[HSE06+D3] molybdenum tribromide in Pmmn: volume per atom = 27.8 Å³ per atom; vs expt.: volume = 28.53 Å³/atom (diffraction)
[B3LYP] cesium hydroxide in Cmc21: volume per atom = 30.5 Å³ per atom
[r2SCAN+U+rVV10 with independent particles and HSE06's gap, where absorption reaches 1 per μm] Sr2CuO2Br2 in I4/mmm, geometry from r2SCAN+U with rVV10 dispersion (remark: by direct transitions alone, 0.66 eV above the indirect gap): theoretical optical band gap = 3.34 eV
[revPBE+D3] CsBiGeS4 in P21/c: theoretical band-gap energy = 1.80 eV; vs expt.: CsBiGeS4 (monoclinic): band gap = 2.28 eV
[r2SCANh] Ca2InNbO6 in P21/c (remark: of the electrons alone, at long wavelengths): refractive index n = 2.04, optical birefringence = 0.0229
[r2SCANh] ScCu2 in I4/mmm: formation energy = -0.25 eV/atom
[HSE06+D3] BaSm2ZnO5 in Pnma: formation energy = -3.04 eV/atom
[r2SCANh] rutile (titanium dioxide): unit-cell edge length a = 4.580 angstrom, unit cell dimension c = 2.948 angstrom; vs expt.: a = 4.58, c = 2.95 Å (rutile)
[rVV10] ytterbium phosphide in Fm-3m: C33 = 168 GPa, C44 = 26.1 GPa, C66 = 26.1 GPa; vs expt.: C44 = 62 GPa (NaCl structure, single crystal, Brillouin scattering)
[BLYP] manganese bromide in P-3m1 (remark: it relaxed far from the starting structure): formation energy = -0.86 eV/atom; vs expt.: formation enthalpy = -92 kcal/mol (298 K, from Mn(s) and liquid Br2, evaluated from literature data)
[HSEsol] α-MnMoO4 in C2/m: unit-cell edge length a = 10.428 angstrom, b-axis lattice constant = 9.440 angstrom, unit cell dimension c = 7.102 angstrom, interaxial angle β = 106.36 °; vs expt.: a = 10.469, b = 9.516, c = 7.143 Å (single crystal, single-crystal X-ray diffraction, on the paper's own axes)
[vdW-DF3-opt2] magnesium chromite in Fd-3m: formation energy = -2.40 eV/atom; vs expt.: formation enthalpy = -1771.1 kJ/mol, or -2.6223 eV/atom (spinel, 298 K)
[r2SCAN+D4] cubic spinel cadmium chromite (remark: the highest polar mode's): zone-centre transverse optical phonon frequency = 605 cm⁻¹
[r2SCANh] BiTeI in P3m1: theoretical band-gap energy = 1.93 eV; vs expt.: optical gap = 0.46 eV (E parallel to c, possibly direct transition)
[PBEsol] K3NaSn3Se8 in P4/nbm: volume per atom = 29.9 Å³ per atom
[PBE+D3] skutterudite cobalt triphosphide: C33 = 339 GPa, C44 = 117 GPa, C66 = 117 GPa
[HSE06] potassium perchlorate in Pnma: static relative permittivity = 6.9; vs expt.: static permittivity = 5.9 (295 K, dielectric measurement at 2 MHz)
[rVV10] tungsten: K_0 = 300 GPa; vs expt.: bulk modulus = 311 GPa (bcc, single crystal, 300 K, adiabatic)
[AM05] perovskite KZnF3 in Pm-3m: C33 = 126 GPa, C44 = 33.2 GPa, C66 = 33.2 GPa; vs expt.: C44 = 38.1 GPa
[MS2] Rb2AgVS4 in Fddd: formation energy = -1.02 eV/atom
[HSE06 with spin-orbit coupling] rhombohedral cesium germanium tribromide, structure relaxed with r2SCAN+rVV10: theoretical minimum direct band gap = 1.47 eV
[HSE06+D3] rhodochrosite (MnCO3) in R-3c (remark: D3 may have made this false): G (polycrystalline average) = 49.1 GPa, polycrystalline Young's modulus E = 129 GPa, isotropic Poisson's ratio = 0.313, C11 = 227 GPa, C12 = 97.6 GPa, C13 = 77.5 GPa; vs expt.: C11 = 224 GPa (Brillouin scattering), C12 = 93 GPa (Brillouin scattering), C13 = 76 GPa (Brillouin scattering)
[r2SCANh] calcium fluoride phosphate in P63/m: theoretical minimum direct band gap = 7.37 eV
[optB86b-vdW] C15 GdRh2: volume per atom = 17.7 Å³ per atom